Simulation summary

Formula, Symmetry, System, Method, Remark, Result, measured
As1 Cu2 Si1 Sr1, I4mm, -, DFT (PBEsol), -, lowest optical phonon frequency at Γ (imaginary shown as negative) 68.37 1/cm; ab-plane electron-phonon resistivity at 300 K 15.17 μΩ·cm; c-axis ρ_e-ph at 300 K 18.44 μΩ·cm; λ_ep 0.261; 300 K electron mean free path 12.24 nm, -
WP2, C2/m, -3% biaxial strain in the (100) plane, DFT (r2SCAN), without LO-TO splitting, top zone-centre optical mode 486 1/cm, "unstrained WP2 (C2/m): highest zone-centre phonon 508 cm⁻¹ (single crystal, Raman scattering)"
F6 Rb2 Zn1, Fm-3m, using the Rb2HgF6 cell parameters, vdW-DF-cx, -, lowest optical phonon frequency at Γ (imaginary shown as negative) 79.27 1/cm, -
C2 Ta1 Ti3, P-3m1, -, optB88-vdW, doubtful: it includes the strain energy of another functional's geometry, ΔH_mix relative to Ti2C (P-3m1) and Ta2C (P-3m1) 3.803 meV atom⁻¹, -
Ir1 Mg1 Pb1 Sc1, F-43m, -, DFT (r2SCAN), -, calculated density 10.49 g/cm^3; mean nearest-neighbor separation 2.888 Å; unit-cell edge length a 6.669 Å; average of the 8 shortest interatomic distances from the Pb site 2.888 Å, -
Pd1 Rh2 Sn1, I4/mmm, -, DFT (r2SCAN), -, E_f -0.29 eV/atom, -
As5 In7 P1 Sb1, R3m, -, hybrid DFT (HSE06), -, calculated band gap E_g 0.00 eV, -
Bi1 O6 Sb1 Sr2, R-3, at a pressure of 2 GPa, DFT (r2SCAN), -, lowest optical phonon frequency at Γ (imaginary shown as negative) 67.28 1/cm; mean high-frequency relative permittivity 4.580; static refractive index n(0) averaged over directions 2.140; birefringence (n_e − n_o) -0.082, -
Ga5 In1 N6, P3m1, -, r2SCANh, -, calculated band gap E_g 1.87 eV, -
Y2In2AlN5, R-3m, -, WC, -, calculated E_g (direct) 1.632 eV, -
F6 K1 Na1 Ti1, P312, +2% equibiaxial strain in (10-10), DFT (r2SCAN), -, c-axis length 5.480 Å; calculated density 2.466 g/cm^3; mean nearest-neighbor separation 2.010 Å; shortest F–neighbor distance in the first coordination shell 1.875 Å; longest F–neighbour distance in the first coordination sphere 1.880 Å; out-of-plane strain normal to (10-10) -1.742 %, -
Ag1 Cu2 Pt1, I4/mmm, -, EAM (force field), -, average volume per atom 13.5 A^3/atom, -
Na2BeGeSe3S, P1, -, DFT (PBEsol), -, mean high-frequency relative permittivity 5.803; static refractive index n(0) averaged over directions 2.409, -
Ga3 Nb1, I4/mmm, [001] axis strained uniaxially by +1.6%, DFT (PBEsol), doubtful, orientationally averaged unscreened plasma frequency 2.308 eV; free-carrier plasma energy in the c direction 2.460 eV, -
CuAuSn, I4/mmm, +3% uniaxial strain along [110], r2SCAN+SOC, -, average volume per atom 18.2 A^3/atom, -
C2 Hf1 Ti1 W1, R3m, -, SevenNet-0 (machine-learned potential), -, Hill shear modulus 89.96 GPa; Hill-averaged Young's modulus 242.7 GPa; single-crystal elastic constant C11 379.1 GPa; single-crystal elastic constant C12 171.2 GPa; single-crystal elastic constant C13 223.8 GPa; single-crystal elastic constant C33 441.3 GPa, -
Al1 Hf1 O6 Sr2, Fm-3m, -, DFT (PBEsol), -, N(E) within ~0.2 eV of E_F 0.460 states/eV per atom; Hill shear modulus 92.97 GPa; Hill-averaged Young's modulus 235.2 GPa; single-crystal elastic constant C11 307.6 GPa; single-crystal elastic constant C12 96.73 GPa; single-crystal elastic constant C44 85.48 GPa, -
ordered Mg0.25Cd0.25Zn0.5S, Cm, -, DFT (r2SCAN), -, E_f -1.11 eV/atom, -
Nb3SnS7Se, P3m1, -, r2SCAN+D3(BJ), without LO-TO splitting, top zone-centre optical mode 384 1/cm, -
CsRb5Au4I2, C2, -, DFT (PBEsol), -, mean high-frequency relative permittivity 3.524; static refractive index n(0) averaged over directions 1.877, -
B1 Cl1 Mg2 N2, C2/c, -, SCAN+rVV10, -, average volume per atom 14.6 A^3/atom, B1 Cl1 Mg2 N2 (Pbca): volume 14.26 Å³/atom (diffraction)
O1 S3 Zn4, P63mc, -, PET-MAD-S 1.6 (machine-learned potential), -, average volume per atom 17.3 A^3/atom, -
S1 Te1 W1, R3m, +1% equibiaxial strain in (0001), HSE06+D3(BJ), -, calculated E_g (direct) 1.883 eV, -
Ir1 Mg1 Ni1 Sc1, F-43m, -, DFT-LDA, -, E_f -0.58 eV/atom, -